Computed values

Formula	Space group	Case	Method	Remark	Result	measured
tetragonal strontium hafnium ruthenium oxide Sr₂HfRuO₆	P4/mmm, tetragonal	-	rVV10	doubtful	spin polarisation in the vicinity of the Fermi level -67.59 %	-
hexagonal indium scandium aluminum oxide In₂ScAlO₆	P-6m2, hexagonal	-	SevenNet-0 (machine-learned potential)	-	min. optical phonon freq. at Γ (imag. as negative) 77.93 cm⁻¹	-
HfSi2O6	C2/c	-	MACE-MPA-0 (machine-learned potential)	-	min. optical phonon freq. at Γ (imag. as negative) 97.64 cm⁻¹	-
orthorhombic iron nickel boride FeNiB	Ima2, orthorhombic	uniaxial strain ε = -2.4% along [010]	DFT (LDA)	-	mean density of states in a window of roughly ±0.2 eV centred on E_F 0.785 states/eV per atom; spin polarisation in the vicinity of the Fermi level -39.35 %; highest spin moment of any atom 1.992 μ_B	-
PbSrTi2O6	P4/mmm	at 5 GPa	DFT-r2SCAN	-	volume change -2.461 %	-
TiSiTe	-	two-dimensional (2D) nanosheet, lattice parameters set to ZrSiTe values	DFT-PBEsol	-	mean density of states in a window of roughly ±0.2 eV centred on E_F 0.407 states/eV per atom	-
Si3GeO8	Pmmm	+1.5% uniaxial strain along [100]	DFT-PBEsol	-	average volume per atom 8.3 Å^3/atom	-
tetragonal copper beryllium chloride CuBeCl₄	P-4m2, tetragonal	-	DFT-r2SCAN	doubtful: it includes the strain energy of another functional's geometry	formation enthalpy -1.09 eV atom⁻¹	-
tetragonal GaBP₂	P-4m2, tetragonal	-	SevenNet-0 (machine-learned potential)	-	average volume per atom 15.7 Å^3/atom	-
monoclinic cobalt nickel silicide CoNi₃Si₈	C2/m, monoclinic	+2% [010] uniaxial strain, lateral dimensions fixed	GFN1-xTB (tight binding)	-	E_strained − E_unstrained 2.829 meV per atom; longitudinal stress in uniaxial tension (+) or compression (−) 2.808 GPa	-
orthorhombic BaSrSnZrO₆	Pmmm, orthorhombic	-	HSE06@PBE	-	calculated bandgap energy 5.42 eV	-
SnZrO3	R3m	-	SevenNet-l3i5 (machine-learned potential)	-	formation enthalpy -2.42 eV atom⁻¹	-
trigonal PbCdSSe	P3m1, trigonal	-	DFT-r2SCAN	-	harmonic mean of the directional hole effective masses 0.540 mₑ	-
paraelectric LiTaO₃	-	-	DFT-r2SCAN	doubtful: it includes the strain energy of another functional's geometry	formation enthalpy -2.97 eV atom⁻¹	LiTaO3 (rhombohedral, R3c): formation enthalpy = -1416 kJ/mol (powder, 298 K, oxide melt solution calorimetry with thermochemical cycle)
rhombohedral scandium indium nitride Sc₆InN₇	R-3m, rhombohedral	+4.5% (0001) biaxial strain	DFT-PBEsol	-	cell parameter a 3.332 angstrom; c 53.16 angstrom; ρ_calc 4.704 g/cm3; mean NN distance 2.295 angstrom; shortest bond length from Sc to its first coordination sphere 2.270 angstrom; first-shell Sc bond distance (max.) 2.303 angstrom	-
trigonal VNbCN	P3m1, trigonal	+3% (0001) biaxial strain	DFT-r2SCAN	-	cell parameter a 3.028 angstrom; c 5.196 angstrom; ρ_calc 6.838 g/cm3; mean NN distance 2.149 angstrom; shortest bond length from C to its first coordination sphere 2.113 angstrom; first-shell C bond distance (max.) 2.204 angstrom	-